Task: estimate the DFT-PBE result for hydrogen replacing nitrogen (H_N) (next to 2 Nb and 4 Ti) in VNbTi2N4 in Pmmm, orthorhombic (x_H = 25%).
Answer: D(E) averaged from about 0.4 eV below to about 0.4 eV above E_F 0.567 states/eV per atom

Q: What does DFT-PBEsol give for a neutral copper vacancy defect (VCu) in CuBa2HgO4 in P4/mmm, tetragonal (supercell size: 32 atoms) (remark: doubtful)?
A: The D(E) averaged from about 0.4 eV below to about 0.4 eV above E_F is 0.164 states/eV per atom.

Q: What does DFT (LDA) give for a free-standing 2D crystal of VZr2Se6?
A: The D(E) averaged from about 0.4 eV below to about 0.4 eV above E_F is 0.457 states/eV per atom, the spin polarisation of the electronic states near the Fermi level is 68.89 % and the largest atomic spin magnetic moment is 1.174 μB.

Q: What does DFT-PBE give for the (010) surface of HfTiO4 in P21/m (3.6 Å film)?
A: The VBM depth below vacuum is 7.80 eV.

Task: estimate the DFT-PBEsol result for a neutral H interstitial in cubic Laves phase SrPd2 in Fd-3m (24-atom cell).
Answer: D(E) averaged from about 0.4 eV below to about 0.4 eV above E_F 0.450 states/eV per atom

Q: What does PBE0+D3(BJ) give for ordered Mg0.5Zn0.5GeO3 in R3, rhombohedral?
A: The calculated largest E_g near the Fermi energy is 5.674 eV and the calculated energy separation between the highest filled and lowest empty states is 5.674 eV.

Q: What does HSEsol give for PtSeS in P2_1/c, monoclinic?
A: The calculated electronic band gap is 1.68 eV.

Task: estimate the DFT-PBEsol result for ordered In0.8Ga0.2P0.2As0.8(010) in Imm2, orthorhombic (d_slab = 4.2 Å).
Answer: conduction band minimum below the vacuum level 4.14 eV

Q: What does DFT-PBEsol give for the (010) surface of Ti2SiGe in C2/m (3.6 Å film)?
A: The mean NN distance is 2.627 Å, the geometric slab thickness excluding atomic radii is 2.282 Å and the smallest interatomic separation is 2.569 Å.

Task: estimate the DFT-PBE result for N substituting for O (site 2 of 4) in Ag2PdP2O7 in C2/c (1 in 14) (remark: doubtful).
Answer: calculated largest E_g near the Fermi energy 1.025 eV

Q: What does PET-OMat-S (machine-learned potential) give for Mo2WTa2 in Cm, monoclinic?
A: The modulus of rigidity (Hill average) is 79.70 GPa and the aggregate Young's modulus Y (VRH) is 214.7 GPa.

Task: estimate the DFT-PBEsol result for Pb substituting for Tl in Cs2InTlH6 in Fm-3m (1 in 4).
Answer: calculated energy separation between the highest filled and lowest empty states 0.000 eV

Task: estimate the MACE-MPA-0+D3(BJ) (machine-learned potential) result for Sb2SSeTe in R3m, rhombohedral.
Answer: cell volume per atom 27.0 Å^3/atom

Task: estimate the MACE-MPA-0 (machine-learned potential) result for Zr3GeSi2N8 in Pm, monoclinic.
Answer: cell volume per atom 14.0 Å^3/atom

Q: What does rSCAN give for AlZr2HfC4 in Pmmm, orthorhombic?
A: The D(E) averaged from about 0.4 eV below to about 0.4 eV above E_F is 0.358 states/eV per atom.

Task: estimate the vdW-DF-C09 result for a (0001)-cut slab of Sn2Hf (around 13 angstroms thick, outermost tin swapped out for antimony).
Answer: D(E) averaged from about 0.2 eV below to about 0.2 eV above E_F 0.688 states/eV per atom

Q: What does BLYP give for ordered W0.2Mo0.8(100) in C2/m, monoclinic (d_slab = 6.5 Å)?
A: The D(E) averaged from about 0.2 eV below to about 0.2 eV above E_F is 1.055 states/eV per atom.

Task: estimate the DFT-PBEsol result for SnTi2 in P6_3/mmc, hexagonal (remark: doubtful).
Answer: D(E) averaged from about 0.2 eV below to about 0.2 eV above E_F 0.557 states/eV per atom

Task: estimate the DFT-r2SCAN result for ordered In0.5Al0.5As0.5Sb0.5 in P3m1, trigonal.
Answer: cell volume per atom 28.9 Å^3/atom

Measurements on SiO2 (hexagonal quartz-like) find a density of 2.65 g/cm³.
Task: estimate the DFT-PBE result for silicon(IV) oxide in Pna2_1, orthorhombic.
Answer: cell length a 5.134 Å, unit-cell parameter b 7.114 Å, c-axis length 5.084 Å, mass density 2.149 g/cm3, mean NN distance 1.625 Å and smallest interatomic separation 1.625 Å

Experiment gives Si (Fd-3m) a volume of 20.02 Å³/atom (diffraction).
Q: What does DFT-PBEsol give for elemental silicon?
A: The cell volume per atom is 20.0 Å^3/atom.

Q: What does PBE+D3(BJ) give for a neutral hydrogen interstitial (H_i) in Bi2SO5 in Aem2, orthorhombic (vs. pure elements, 32 atoms/cell)?
A: The formation energy E_f is 2.28 eV.

Q: What does DFT-PBE give for SnTi2Sr2BaO9 in P3m1, trigonal?
A: The average high-frequency dielectric constant is 5.464, the direction-averaged n(0) is 2.337 and the n_e − n_o is -0.025.

Task: estimate the PET-MAD-S 1.6 (machine-learned potential) result for AgAu2(11-20) in P-3m1, trigonal (d_slab = 7.2 Å).
Answer: specific surface energy 1.11 J m-2